{"compound": "Sr2Bi2Se5 (strontium bismuth selenide)", "space_group": "No. 164", "method": "HSE06", "calculated least direct gap [eV]": 1.41}
{"compound": "orthorhombic I", "space_group": "Cmce", "method": "HSE06", "calculated least direct gap [eV]": 1.97, "expt.": "band gap = 1.3 eV"}
{"compound": "Bi6NpO12 (bismuth neptunium oxide)", "space_group": "No. 148", "method": "HSE06", "calculated least direct gap [eV]": 3.41, "density [g/cm³]": 8.90, "energy above competing phases [meV/atom]": -9}
{"compound": "Sr6Cu3N5 (strontium copper nitride)", "space_group": "No. 105", "method": "HSE06", "calculated least direct gap [eV]": 1.62, "calculated band gap with spin-orbit coupling [eV]": 1.48}
{"compound": "RaMn2As2 (radium manganese arsenide)", "space_group": "No. 139", "method": "HSE06", "calculated least direct gap [eV]": 1.39}
{"compound": "PoO2", "space_group": "No. 225", "method": "HSE06", "calculated least direct gap [eV]": 4.19}
{"compound": "BiSiTe3", "space_group": "P-31m", "method": "HSE06", "calculated least direct gap [eV]": 1.26, "expt.": "BiSiTe3 (R-3): band gap = 0.25 eV (infrared absorption edge)"}
{"compound": "Ca5Te4S", "space_group": "Immm", "method": "HSE06", "calculated least direct gap [eV]": 2.51}